Na2Zn(PO4)(OH) (P21/c): calculated and measured properties

Volume
- calculated, r2SCAN: 11.73 Å³/atom
- calculated, r2SCAN+rVV10: 11.54 Å³/atom
- measured: 11.90 Å³/atom (298 K, diffraction)